Au2BaBi2 (space group P2_1/m, No. 11)
functional: r²SCAN
volume: 28.9 Å3/atom

NSiV3 (space group Cmcm, No. 63)
functional: GGA-PBEsol
volume: 11.1 Å3/atom

Y3Zn11 (space group Immm, No. 71)
functional: r²SCAN
volume: 17.4 Å3/atom

rhombohedral GaLaO3 (space group R-3c, No. 167)
functional: r2SCAN+rVV10
volume: 11.7 Å3/atom
measured: volume 11.91 Å³/atom (diffraction)

B6C (space group R-3m, No. 166)
functional: r²SCAN
volume: 7.7 Å3/atom
measured: B6C (Cmcm): volume 8.21 Å³/atom (diffraction)

CdCuGaS3 (space group P-4, No. 81)
functional: r²SCAN
volume: 20.7 Å3/atom

Ag16Al7B8O32Sb (space group I-4, No. 82)
functional: HSE
volume: 11.2 Å3/atom

Ca3In3Ni2 (space group C2/m, No. 12)
functional: r²SCAN
volume: 23.7 Å3/atom

OsTi8W2 (space group C2/m, No. 12)
functional: r²SCAN
volume: 16.2 Å3/atom

DyGaAl (space group P-6m2)
functional: r²SCAN
volume: 20.3 Å3/atom

Fe3GaLi4O8 (space group R-3m, No. 166)
functional: r2SCAN+U+rVV10
volume: 9.0 Å3/atom

Ta5W2 (space group R-3m, No. 166)
functional: r2SCAN+rVV10
volume: 17.2 Å3/atom

LiNiMnO4 (space group Imma)
functional: r²SCAN
volume: 9.5 Å3/atom

Pt17MoO36 (space group P-3m1)
functional: optB86b-vdW
volume: 11.8 Å3/atom

K2Si (space group R-3m, No. 166)
functional: r2SCAN+rVV10
volume: 37.3 Å3/atom

K3O6Se2Tl (space group P-3, No. 147)
functional: HSE
volume: 20.0 Å3/atom